Computed values

According to r2SCAN meta-GGA, FeAl2 intermetallic [Fmmm] (remark: doubtful) has a mean atomic volume of 15.3 A^3/atom.
According to MACE-MPA-0 (machine-learned potential), yttrium scandium oxide (Y5Sc3O4) [C2] has a mean atomic volume of 18.4 A^3/atom.
At the DFT-LDA level, potassium germyl (KGeH3) [P21/m] shows a mean atomic volume of 14.5 A^3/atom.
At the r²SCAN+D4 level, AgZn2AlS3O [Cm] shows a mean atomic volume of 17.8 A^3/atom.
At the r2SCAN meta-GGA level, Sr2MnO3 [Immm] shows a mean atomic volume of 14.7 A^3/atom.
At the MACE-MPA-0 (machine-learned potential) level, ordered Si0.5Ge0.5 [I212121] shows a mean atomic volume of 21.7 A^3/atom.
According to DFT (PBEsol), cesium lead bromide (Cs2PbBr4) [C2/m] (under biaxial strain of -2% in the (010) plane) has a mean atomic volume of 37.7 A^3/atom.
At the r2SCAN meta-GGA level, CaAl4O7 [C2/c] shows a mean atomic volume of 12.4 A^3/atom. As measured, CaAl4O7 (C2/c) has a volume of 12.40 Å³/atom (diffraction).
According to PET-MAD-S 1.6 (machine-learned potential), BaSrAl2Ga2O8 [P-3] (under biaxial strain of +0.5% in the (0001) plane) has a mean atomic volume of 14.1 A^3/atom.
At the r2SCAN meta-GGA level, CdCu intermetallic [P-6m2] (remark: doubtful) shows a mean atomic volume of 16.1 A^3/atom.
According to r2SCAN meta-GGA, ScZrTi2Sb2 [I4mm] has a mean atomic volume of 20.7 A^3/atom.
According to PET-OMat-S (machine-learned potential), ordered CdS0.5Se0.5 [R3m] (under biaxial strain of +1.5% in the (0001) plane) has a mean atomic volume of 28.5 A^3/atom.